According to PBEsol, Sc5NbRu8In2 in P2/m has a theoretical bandgap energy of 0.00 eV.
According to LDA, Sr$_2$ZrPd$_3$Sb$_4$ in P$\bar{4}$m2 has a theoretical bandgap energy of 0.00 eV.
According to N12-SX, Pb$_2$ZnNSb in P2$_1$/m has a theoretical bandgap energy of 0.00 eV.
At the v2-sregTM level, GaAlNBi in Pmn2$_1$ (+3.6% biaxial strain in (010), no Poisson relaxation) shows a theoretical bandgap energy of 0.00 eV.
According to vdW-DF-C09, PtSCl2 in P-1 (remark: doubtful: it relaxed to a cell whose proportions differ from the given one's by over 8%) has a theoretical bandgap energy of 1.32 eV.
According to B3LYP, H4FeO2Cl2 in C2/m (+3% uniaxial strain along [001]) (remark: doubtful) has a theoretical bandgap energy of 3.31 eV.
According to PBEsol0, C$_{18}$H$_{16}$N$_2$O$_4$ in P$\bar{1}$ (-3% biaxial strain in (100), no Poisson relaxation) has a theoretical bandgap energy of 4.13 eV.
At the HSE06+D3 level, C2H6Hg in P21/c shows a theoretical bandgap energy of 5.23 eV.
At the r²SCAN level, Mn3Pt2Fe3 in R-3m (at 1.5 GPa) (remark: not the ground state) shows a theoretical bandgap energy of 0.00 eV.
At the DD-r2SCANH level, La$_6$MoO$_{12}$ in R$\bar{3}$ shows a theoretical bandgap energy of 4.26 eV.
According to PBEsol+SOC, NiAu2 in Cmmm has a theoretical bandgap energy of 0.00 eV.
At the mBJ level, LaYTa$_2$O$_8$ in C2 (-1% (001) biaxial strain) shows a theoretical bandgap energy of 5.14 eV.
According to HSE06, palmierite-type K$_2$PbMo$_2$O$_8$ (keeping the Tl$_2$PbMo$_2$O$_8$ lattice) has a theoretical bandgap energy of 4.70 eV.
According to PBEsol, Rh$_4$Pt in R$\bar{3}$m (keeping the Rh$_4$Ni lattice) has a theoretical bandgap energy of 0.00 eV.
According to HSE06, TeO3 in R-3c (-2.4% uniaxial strain along [0001]) has a theoretical bandgap energy of 3.14 eV. In experiments on unstrained TeO3 (VF3-type rhombohedral (phase I, beta-TeO3), R-3c), the band gap is 3.25 eV (powder).
According to v2-sregTM, BaAuZn$_2$Si in I4mm has a theoretical bandgap energy of 0.00 eV.
According to SCAN0, In$_3$AsS$_3$ in Cm has a theoretical bandgap energy of 2.01 eV.
According to HSE06+D3, C$_2$H$_5$F$_6$N$_2$Bi in P2$_1$/c has a theoretical bandgap energy of 4.67 eV.
According to vdW-DF, Na$_2$GeSSe$_2$ in Cmc2$_1$ has a theoretical bandgap energy of 1.89 eV.
At the PBEsol level, Cd4Cu2S5O in C2/m (on the lattice of Ca4Cu2S5O) shows a theoretical bandgap energy of 0.00 eV.
According to Hartree-Fock, InAl$_4$P$_4$Sb in R3m (+2% (0001) biaxial strain) has a theoretical bandgap energy of 6.35 eV.
According to evGW@r2SCAN, Ca2MnSe3 in Cmcm (spins alternating (001) planes) has a theoretical bandgap energy of 3.94 eV.
According to r²SCAN, C$_{10}$H$_{10}$Fe in P2$_1$/c (under 3 GPa) has a theoretical bandgap energy of 3.10 eV.
According to PBEsol, clinopyroxene MnGeO$_3$ (ferromagnetic configuration) has a theoretical bandgap energy of 0.00 eV.